Computed values

Calculations on α-GeTe (R3m) (at 2 GPa) with SevenNet-l3i5 (machine-learned potential) yield a volume of 26.6 Å^3/atom. Experimentally, GeTe (Fm-3m) at ambient pressure has a volume of 27.16 Å³/atom (diffraction).

With PBEsol, we obtain for Y<sub>2</sub>GeSiO<sub>7</sub> (Cm, monoclinic) a volume of 13.5 Å^3/atom.

With r2SCAN, we obtain for rock salt SnSe a volume of 27.2 Å^3/atom. Measurements on SnSe (Fm-3m) find a volume of 27.27 Å³/atom (diffraction).

With PBE+D3(BJ), we obtain for CaCl<sub>2</sub> (Fm-3m, cubic) a volume of 24.6 Å^3/atom. Measurements on CaCl2 (Pnnm) find a volume of 28.09 Å³/atom (diffraction).

With PBE, we obtain for MgHfOs2C4 (P4mm) a volume of 12.2 Å^3/atom.

With PBE, we obtain for Ba<sub>2</sub>ZrTiO<sub>6</sub> (P4mm, tetragonal) (biaxial ε<sub>∥</sub> = +1%, (001) plane) a volume of 14.5 Å^3/atom.

Calculations on Cr<sub>3</sub>C<sub>2</sub>N (P-62m, hexagonal) with SCAN (remark: doubtful) yield a volume of 8.1 Å^3/atom.

Calculations on V<sub>2</sub>WNb<sub>2</sub>C<sub>5</sub> (R-3m, rhombohedral) (biaxial ε<sub>∥</sub> = +1%, (0001) plane) with PBEsol yield a volume of 10.1 Å^3/atom.

With MACE-MPA-0 (machine-learned potential), we obtain for In<sub>2</sub>Ga<sub>2</sub>SeTe<sub>3</sub> (Fmm2, orthorhombic) (at 1.5 GPa) a volume of 28.9 Å^3/atom.

With PBEsol, we obtain for rock-salt SrSe (Fm-3m) a volume of 29.9 Å^3/atom. When it is measured, the volume is 30.23 Å³/atom (diffraction).

Calculations on γ-Ni with RPBE yield a volume of 11.3 Å^3/atom. When Ni (Fm-3m) is measured, the volume is 10.94 Å³/atom (293 K, diffraction).

Calculations on fcc Au with r2SCAN+D3(BJ) yield a volume of 17.3 Å^3/atom. In the lab, it shows a volume of 16.96 Å³/atom (diffraction).

Calculations on ordered Sn<sub>0.3</sub>Ge<sub>0.4</sub>Si<sub>0.3</sub> (Cm, monoclinic) (biaxial ε<sub>∥</sub> = +3%, (11-20) plane) with PET-MAD-S 1.6 (machine-learned potential) yield a volume of 26.6 Å^3/atom.

Calculations on In<sub>2</sub>GaSb<sub>3</sub> (I-4m2, tetragonal) with PBEsol+D3 yield a volume of 32.3 Å^3/atom.

With PBE, we obtain for CoNi<sub>3</sub>Si<sub>8</sub> (Cmmm, orthorhombic) (+3% axial strain in the [001] direction) a volume of 13.3 Å^3/atom.

With r2SCAN, we obtain for Ba<sub>2</sub>AuSbS<sub>4</sub> (Pmmm, orthorhombic) a volume of 28.9 Å^3/atom.